{"formula": "MgZnSn4O10", "sg": "Amm2, No. 38", "case": "(001)-plane biaxial strain: +2%", "xc": "r²SCAN", "remark": "doubtful", "m_h* (harmonic average over directions) [m0]": 1.674}
{"formula": "ZrSSe", "case": "2D sheet, biaxial strain ε_∥ = -1.5%", "xc": "optB88-vdW", "m_h* (harmonic average over directions) [m0]": 0.200, "E_strained − E_unstrained [meV per atom]": 5.190, "average in-plane stress σ_2D (+ tensile, − compressive) [N/m]": -1.431}
{"formula": "Cd3Be3SSe5", "sg": "P3m1, No. 156", "case": "-4.5% (0001) biaxial strain, out-of-plane dimension fixed", "xc": "PBEsol+D3", "m_h* (harmonic average over directions) [m0]": 0.376}
{"formula": "ZnMn3O7", "sg": "R-3, No. 148", "case": "+2% (0001) biaxial strain, out-of-plane dimension fixed", "xc": "PBEsol", "remark": "doubtful", "m_h* (harmonic average over directions) [m0]": 4.804}
{"formula": "AlSc6InN8", "sg": "C2/m, No. 12", "xc": "PBEsol", "m_h* (harmonic average over directions) [m0]": 0.350}
{"formula": "2H-WSe2", "sg": "P63/mmc", "lab value": "WSe2 (monolayer, P63/mmc): hole mass 0.45 m_e (monolayer, temperature dependence of Shubnikov-de Haas oscillation amplitude)", "xc": "LDA", "m_h* (harmonic average over directions) [m0]": 0.809}
{"formula": "β-quartz silicon dioxide", "xc": "LDA", "remark": "doubtful", "m_h* (harmonic average over directions) [m0]": 2.876}
{"formula": "SrCaTi2O6", "sg": "P4mm, No. 99", "case": "(001)-plane biaxial strain: +1.2%", "xc": "PBEsol", "remark": "doubtful", "m_h* (harmonic average over directions) [m0]": 1.360}
{"formula": "Ba2HfPbO6", "sg": "P4/mmm", "xc": "AM05", "remark": "doubtful: the gap is so narrow that the bands may be inverted", "m_h* (harmonic average over directions) [m0]": 1.387}
{"formula": "GaAl2N3", "sg": "Cm, No. 8", "case": "(010)-plane biaxial strain: +0.75%", "xc": "LDA", "m_h* (harmonic average over directions) [m0]": 0.664}
{"formula": "LaYSc2O6", "sg": "P-3m1, No. 164", "case": "[11-20]–[0001] shear strain: +1.8%", "xc": "PBEsol", "remark": "doubtful", "m_h* (harmonic average over directions) [m0]": 1.616}
{"formula": "rutile (titania)", "case": "[001]–[100] shear strain: +1.5%", "lab value": "unstrained TiO2 (anatase, I41/amd): hole mass 0.8 m_e", "xc": "PBEsol", "m_h* (harmonic average over directions) [m0]": 2.917, "E_strained − E_unstrained [meV per atom]": 0.858, "tangential stress [GPa]": 1.780}
{"formula": "thallium lead triiodide", "sg": "Cmcm, No. 63", "xc": "LDA", "m_h* (harmonic average over directions) [m0]": 0.763}
{"formula": "ScBN2", "sg": "P3m1, No. 156", "xc": "PW91", "m_h* (harmonic average over directions) [m0]": 0.998}
{"formula": "Ge5SiN8", "sg": "R-3m, No. 166", "xc": "LDA", "m_h* (harmonic average over directions) [m0]": 0.773}
{"formula": "HfZrSiGeTe8", "case": "2D sheet, uniaxial strain ε_xx = +1%, x ∥ shortest lattice vector", "xc": "r²SCAN", "m_h* (harmonic average over directions) [m0]": 0.404, "E_strained − E_unstrained [meV per atom]": 0.814, "uniaxial stress (tension positive) [N/m]": 0.697}